DFT results

r2SCAN run on AgRbH2I4 [#23] finished: ΔHf = -0.62 eV per atom
PET-MAD-S 1.6 (machine-learned potential) run on In2AlGaSe4 [P1], -0.8% biaxial strain in the (001) plane finished: average volume per atom = 27.6 A^3/atom
r2SCAN run on Pb2TiHf3 [#42] finished: N(E) within ~0.2 eV of EF = 0.409 states/eV per atom
PBEsol run on VMnInH6 [#149] finished: transverse elastic wave velocity in the polycrystal = 1.771 km/s, Debye temperature (elastic) = 277.0 K
PBEsol run on Mg2Cd3Se5 [R-3m], +1.8% shear strain between [1-100] and [11-20] (remark: without LO-TO splitting) finished: top zone-centre optical mode = 293 cm⁻¹
HSE06 run on In2AuLaSi [#44] finished: N(E) within ~0.2 eV of EF = 0.248 states/eV per atom
HSE06 run on MgNi2Al [P4/mmm] finished: lowest optical-branch frequency at the BZ center (negative for an imaginary mode) = 161.9 cm⁻¹
HSE03 run on BeMgGeSiAs4 [#82], in the MnBeGeSiAs4 lattice finished: calculated band gap = 1.32 eV
HSE06 run on GaCuV2 [#47] finished: average volume per atom = 13.0 A^3/atom
r2SCAN run on NbFeF6 [#225], +1% (001) biaxial strain (remark: doubtful: the cells may be in different spin or electronic states, so their differences needn't come from the stated change) finished: N(E) within ~0.2 eV of EF = 0.587 states/eV per atom, maximum spin magnetic moment on a single atom = 3.565 μB, strain energy per atom = -9.405 meV/atom, average in-plane stress (σxx + σyy)/2 (tensile > 0) = 0.312 GPa
r2SCAN run on Cr4Ru [I4/m], +2% biaxial strain in the (001) plane, other dimensions held (remark: without LO-TO splitting) finished: top zone-centre optical mode = 289 cm⁻¹
r2SCAN run on BiScSe [#139] (remark: without LO-TO splitting) finished: top zone-centre optical mode = 218 cm⁻¹
LDA run on B2NP [#122], -2.4% (001) biaxial strain finished: calculated direct band gap = 2.592 eV
r2SCAN run on GaZn3Ba [#107] finished: a-axis lattice constant = 4.516 Å, unit-cell edge length c = 10.74 Å, calculated density = 6.112 g cm⁻³, avg. NN distance rNN = 2.784 Å, mean Zn–neighbor distance (4 nearest neighbors) = 2.623 Å
PBEsol run on Pd3V [#221], +1.5% uniaxial deformation along [111] (remark: not the ground state) finished: average volume per atom = 14.2 A^3/atom; vs experimental value: unstrained Pd3V (I4/mmm): volume = 14.34 Å³/atom (diffraction)
r2SCAN0 run on rhombohedral CuScO2, +1.5% (11-20) biaxial strain finished: average volume per atom = 12.9 A^3/atom; vs experimental value: unstrained CuScO2 (R-3m): volume = 12.75 Å³/atom (diffraction)
HSE06 run on Sc3MgO [#221], under +1.5% shear between [110] and [001] finished: lowest optical-branch frequency at the BZ center (negative for an imaginary mode) = 213.2 cm⁻¹
PBEsol run on Zn3PI3 [#6], -1.2% uniaxial deformation along [100] finished: average volume per atom = 28.7 A^3/atom
PBEsol run on ZrLa2CaO6 [#146] (remark: without LO-TO splitting) finished: top zone-centre optical mode = 641 cm⁻¹
PBEsol run on Mn2ZrAs2 [#139] finished: lowest optical-branch frequency at the BZ center (negative for an imaginary mode) = 114.0 cm⁻¹
PBEsol+SOC run on GaCoIr2 [#123] (remark: not the ground state) finished: magnetic moment per atom = 0.35 μB per atom
r2SCAN run on ZrTiNbAu [Cmm2] finished: a-axis lattice constant = 4.750 Å, lattice parameter b = 4.748 Å, unit-cell edge length c = 6.567 Å, calculated density = 9.620 g cm⁻³, avg. NN distance rNN = 2.848 Å, mean Zr–neighbor distance (14 nearest neighbors) = 3.109 Å
r2SCAN run on SrAl2S4 [Cccm] finished: average volume per atom = 23.7 A^3/atom
HSE06 run on Zn3SiGe2P6 [#5] finished: calculated direct band gap = 1.292 eV